DFT results

According to HSE06@PBE, the (10-10) surface of MgTe (space group P63mc) (7.9 Å film) has a calculated electronic band gap of 2.8 eV. As measured, bulk MgTe (phase not stated) has a band gap of 3.5 eV (approximate). According to DFT (PBEsol), a D022 TiAl₃(1 0 0) slab (space group #139) (5.7 Å film) has a density of states N(E) averaged over approximately EF ± 0.2 eV of 0.883 states/eV per atom. According to DFT (PBE), trigonal SnSi₂C₃ (space group #156) has an a-axis lattice constant of 3.262 Å and a cell length c of 16.12 Å. According to DFT (r2SCAN), a Sr dopant on a Ba site in trigonal Ba₃P (space group #162) (1 in 18) has a density of states N(E) averaged over approximately EF ± 0.4 eV of 1.061 states/eV per atom. According to MACE-MPA-0 (machine-learned potential), a monoclinic Mg₅CdO₆(1 0 0) slab (space group #12) (13.9 Å film) has a surface energy of 2.1 J m⁻². According to DFT (PBE), a trigonal Ti₃AlN₄(11-20) slab (space group #156) (8.0 Å film) has a calculated electronic band gap of 0.0 eV. At the DFT (LDA) level, a neutral Ga vacancy defect (next to 1 Ga and 3 S) in hexagonal Ga₂SeS (space group #187) (32-atom cell) (remark: doubtful: the moment doesn't fit the electron count, so bands are partly filled on this k-mesh) shows a calculated maximum bandgap in the neighbourhood of the Fermi energy of 0.415 eV and a calculated gap between the highest occupied and lowest unoccupied levels of 0.000 eV. According to DFT (PBEsol), a neutral Y self-interstitial in tetragonal YGaN₂ (space group #115) (32-atom cell) has a maximum displacement of a host atom from its unrelaxed position of 1.092 Å. According to DFT (PBEsol), trigonal Mg₂Zn₂S₃Se (space group #156) has an a-axis lattice constant of 3.927 Å and a cell length c of 12.96 Å. At the DFT (r2SCAN) level, monoclinic TaNb₃Se₈ (space group #10) shows a density of states N(E) averaged over approximately EF ± 0.4 eV of 0.610 states/eV per atom. According to revPBE+D3(BJ), monoclinic BiSbBr₆ (space group #5) has an average electron effective mass of 0.65 m₀. At the EAM (force field) level, θ-Al₂Cu shows a cell volume per atom of 15 A^3/atom. When Al2Cu (I4/mcm) is measured, the volume is 14.96 Å³/atom (diffraction).